Computed values

Compound	Symmetry	Case	experiment	Method	Result
LaRu2Si2	Fmmm	-	-	DFT-PBEsol	cell length a 5.938 Å; cell parameter along the b axis 5.941 Å; cell length c 9.835 Å; theoretical density 7.604 g cm⁻³; mean nearest-neighbor separation 2.545 Å; average bond length from La to its 18 closest atoms 3.284 Å
trigonal Ag2 Ba1 S2	P-3m1	-	a = 4.386, c = 7.194 Å (diffraction)	DFT-PBEsol	cell length a 4.312 Å; cell length c 7.143 Å; theoretical density 6.024 g cm⁻³; mean nearest-neighbor separation 2.714 Å
B2 CoAl	Pm-3m	(111)-plane biaxial strain: +1.5%	unstrained CoAl (CsCl type, Pm-3m): a = 2.86 Å; unstrained CoAl (B2, Pm-3m): density = 6.14 g/cm³ (from lattice parameters)	DFT-PBEsol	cell length a 2.845 Å; theoretical density 6.197 g cm⁻³; mean nearest-neighbor separation 2.429 Å; minimum distance from Co to its nearest neighbors 2.429 Å; maximum distance from Co to its first-shell neighbors 2.475 Å; out-of-plane strain ε$_⊥$ for the (111) orientation -0.632 %
delafossite CuInO$_2$	-	external pressure of 3 GPa	CuInO2 (delafossite, R-3m) at ambient pressure: a = 3.292, c = 17.388 Å	DFT-PBEsol	cell length a 3.262 Å; cell length c 17.24 Å; theoretical density 6.593 g cm⁻³; mean nearest-neighbor separation 1.901 Å; minimum distance from In to its nearest neighbors 2.161 Å; maximum distance from In to its first-shell neighbors 2.161 Å